| compound | symmetry | method | r2SCAN gap with the coupling [eV] | lab value |
|---|---|---|---|---|
| ordered In0.5Ga0.5Sb | I-42d | r²SCAN + spin-orbit coupling | 0.07 | In0.5Ga0.5Sb (alloy, F-43m): band gap 0.34 eV |
| C12H2AgBr2N4 | P-1 | r²SCAN + spin-orbit coupling | 0.32 | - |
| RbAgTiCl6 | P312 | r²SCAN + spin-orbit coupling | 1.32 | - |
| Na3SF | Pnma | r²SCAN + spin-orbit coupling | 3.23 | - |
| YBiTe3 | R3m | r²SCAN + spin-orbit coupling | 0.11 | - |
| Li2TcGaH6 | Cm | r²SCAN + spin-orbit coupling | 2.51 | - |
| TiSn7O16 | Immm | r²SCAN + spin-orbit coupling | 2.33 | - |
| C6H8BaN6O8 | P-1 | r²SCAN + spin-orbit coupling | 5.03 | - |
| CdBrCl2 | P-1 | r²SCAN + spin-orbit coupling | 1.64 | - |
| ZnTi(SO4)3 | R3c | r²SCAN + spin-orbit coupling | 2.86 | - |
| CaMoO4 | C2/m | r²SCAN + spin-orbit coupling | 4.42 | CaMoO4 (tetragonal scheelite, I41/a): band gap 4.5 eV (single crystal, optical absorption) |
| C10H6N2O4 | P-1 | r²SCAN + spin-orbit coupling | 2.17 | - |